First-principles data

PBEsol+D3 run on tetragonal GaAl2P2As in I-4m2, No. 119 finished: hole conductivity effective mass (directional harmonic mean) = 0.260 m_0
DFT-r2SCAN run on monoclinic ScInAl2N4 in C2/m, No. 12, +1.6% biaxial strain in the (100) plane finished: largest In–ligand distance in the first coordination shell = 2.285 Å, strain along the (100) plane normal = -0.549 %
r2SCAN+rVV10 run on tetragonal Hf3Ru2Au in P4/mmm, No. 123 finished: density of states within about 0.2 eV of the Fermi energy = 0.440 states/eV per atom
rVV10 run on Pt2Se3Te in P3m1, at 0.5 GPa finished: wavenumber of the lowest-lying optical phonon at the Brillouin zone centre (negative if imaginary) = 35.44 cm-1
PET-OMAD-S (machine-learned potential) run on monoclinic SrSe3 in Pc, No. 7 finished: wavenumber of the lowest-lying optical phonon at the Brillouin zone centre (negative if imaginary) = 34.91 cm-1
HISS run on rhombohedral SrIn2SnO6 in R3, No. 146 finished: theoretical direct band gap = 4.050 eV
DFT-PBEsol run on trigonal Pb4Zn2S3Se3 in P3m1, No. 156 finished: electron band mass = 0.66 m_0
DFT-r2SCAN run on monoclinic Li2Zn2AsP in Cm, No. 8, +1.2% uniaxial strain along [100] finished: atomic volume = 15.9 Å^3/atom
DFT-PBEsol run on trigonal Ba3Ga3Ge2SbO14 in P321, No. 150 finished: atomic volume = 14.5 Å^3/atom
rVV10 run on 1T-SnSe2 in P-3m1, +1.5% uniaxial strain along [1-100] (remark: doubtful: the gap is so narrow that the bands may be crossed or inverted) finished: theoretical direct band gap = 0.184 eV; vs measured: unstrained SnSe2 (P-3m1): smallest direct gap = 1.62 eV (optical measurement)
MACE-MPA-0 (machine-learned potential) run on monoclinic Mg3Zr2TiN6 in C2/m, No. 12 finished: atomic volume = 11.1 Å^3/atom
SOGGA run on rhombohedral Ga5N3As2 in R3m, No. 160 finished: wavenumber of the lowest-lying optical phonon at the Brillouin zone centre (negative if imaginary) = 37.01 cm-1
DFT-PBEsol run on CaSnTe2 in P4/mmm finished: theoretical direct band gap = 0.145 eV
DFT-PBEsol run on monoclinic MgCdHgZnSe4 in Pm, No. 6 finished: atomic volume = 26.2 Å^3/atom
DFT-PBEsol run on CdB2GeO6 in R-3, on the lattice of MgB2GeO6 finished: ε(0) = 9.1
revPBE0 run on monoclinic TaAs2 in C2/m, No. 12 (remark: doubtful) finished: theoretical direct band gap = 0.899 eV
DFT-r2SCAN run on tetragonal ZrNi2P2 in I4/mmm, No. 139 finished: ab-plane electron-phonon resistivity at 300 K = 41.98 μΩ-cm, c-axis ρ_e-ph at 300 K = 41.94 μΩ-cm, electron-phonon mass enhancement parameter λ = 0.893, 300 K electron mean free path = 5.656 nm
MS1 run on MgPdTe in F-43m finished: atomic volume = 21.1 Å^3/atom
DFT-HSE06 run on orthorhombic Na2CuAs in Cmcm, No. 63 finished: unit cell dimension a = 8.837 Å, lattice constant b = 7.194 Å, cell length c = 5.327 Å, crystallographic density D_x = 3.617 g/cm^3, ⟨d_NN⟩ = 2.677 Å, mean bond length at the Na site for 15-fold coordination = 3.322 Å
PET-MAD-S 1.6 (machine-learned potential) run on trigonal KAg3Se2 in P-3m1, No. 164 finished: heat of formation = -0.47 eV atom⁻¹
DFT-r2SCAN run on rhombohedral AgLi4NBr2 in R-3m, No. 166, on the lattice of NaLi4NBr2 (remark: doubtful) finished: mean electronic dielectric constant ε_∞ = 4.590, static refractive index n(0) averaged over directions = 2.143
EAM (force field) run on Pd in Fm-3m, +0.8% uniaxial strain along [111] finished: strain energy E_s = 0.512 meV/atom, tension-positive uniaxial stress = 1.398 GPa
DFT-r2SCAN run on trigonal Li3Nb2BiO9 in P-3m1, No. 164 finished: theoretical direct band gap = 2.396 eV
r2SCAN-L run on L12 Pt3In, +0.8% biaxial strain in the (111) plane finished: atomic volume = 16.7 Å^3/atom; vs measured: unstrained Pt3In (Pm-3m): volume = 15.86 Å³/atom (diffraction)